| Formula | Symmetry | System | Method | Remark | Result | measured |
|---|---|---|---|---|---|---|
| Ta4Mo3 | I4/mmm, No. 139 | - | HSE | - | density of states within about 0.4 eV of the Fermi level 0.765 states/eV per atom | - |
| Ta3Se4 | P6_3/m, No. 176 | (0001) surface, 8.5 Å film | HSE | - | calculated band gap 0.00 eV | - |
| BeZn3S2Se2 | R3m, No. 160 | (11-20) surface, 3.8 Å film | SevenNet-0 (machine-learned potential) | - | surface energy 0.29 J/m2 | - |
| Mg3SSe2 | Immm | - | HSE | - | formation energy -1.46 eV/atom | - |
| NbSiSe | P4/nmm, No. 129 | substitutional Ga on the Si site, 1 in 8 | MGGAC | - | density of states within about 0.4 eV of the Fermi level 0.362 states/eV per atom | - |
| Pd7Au2 | P-31m, No. 162 | neutral Pd antisite on the Au site, 27-atom cell | vdW-DF3-opt2 | - | density of states within about 0.4 eV of the Fermi level 1.536 states/eV per atom | - |
| In6PAs3Sb2 | P-4m2, No. 115 | neutral As antisite on the Sb site, 24-atom cell | r²SCAN+D3(BJ)-ATM | - | calculated gap between filled and empty levels 0.000 eV | - |
| BaPtZn | P63/mmc | - | r²SCAN | - | lattice constant a 4.434 Å; lattice constant c 9.187 Å | - |
| cotunnite-type EuCl2 | - | (010) surface, 4.4 Å film | r²SCAN | - | electron affinity 2.24 eV | - |
| Y3Ag8 | C2/m, No. 12 | (100) surface, 9.1 Å film | GGA-PBEsol | - | surface energy 1.22 J/m2 | - |
| Pd3PtSn8 | Pm-3m | - | LAK | doubtful: it includes the strain energy of another functional's geometry | formation energy -0.21 eV/atom | - |
| La3Pd3Ge | Imm2, No. 44 | (010) surface, 4.3 Å film | r²SCAN | - | density of states within about 0.2 eV of the Fermi level 0.799 states/eV per atom | - |
| orthorhombic PtSi | Pnma, No. 62 | (110) surface, 6.1 Å film | r²SCAN+SOC | - | density of states within about 0.2 eV of the Fermi level 0.359 states/eV per atom | - |
| Cd4HgS3Se2 | R3m | (010) surface, 4.2 Å film | vdW-DF2 | - | ionization potential 5.82 eV | - |
| CuSO4 | P2_1/m, No. 11 | free-standing 2D crystal, 3 layers | rev-vdW-DF2 | not the ground state | electron affinity 7.05 eV | - |
| KBr2 | C2/m, No. 12 | (010) surface, 4.9 Å film | HSE | - | ionization potential 7.09 eV | - |
| BiGaO3 | Pnma, No. 62 | (100) surface, 8.4 Å film | PBEsol+D3(BJ) | doubtful: it includes the strain energy of another functional's geometry | surface energy 1.29 J/m2 | - |
| Ta3NbRu4 | I4/mmm, No. 139 | - | r²SCAN | - | formation energy -0.32 eV/atom | - |
| Zn2Ti3O8 | C2/m | - | r²SCAN+D3(BJ)-ATM | - | calculated widest gap near the Fermi level 2.722 eV; calculated gap between filled and empty levels 2.722 eV | - |
| ZrGeO4 | P21/c | - | r²SCAN | - | volume 11.0 Å³/atom | ZrGeO4 (I41/a): volume 10.41 Å³/atom (diffraction) |
| CaAg2Zn2 | I4/mmm, No. 139 | neutral Zn vacancy defect, 25-atom cell | optB86b-vdW | - | density of states within about 0.4 eV of the Fermi level 0.456 states/eV per atom | - |
| LaYAu4 | P4/mmm, No. 123 | - | r²SCAN | - | volume 22.4 Å³/atom | - |
| Ca2Al2SiGeO8F2 | C2, No. 5 | - | PBE0 | - | bulk modulus 129 GPa | - |
| Ca3NSb | P63/mmc | As substituting for Sb, 1 in 6 | GGA-PBEsol | - | substitution energy 0.28 eV | - |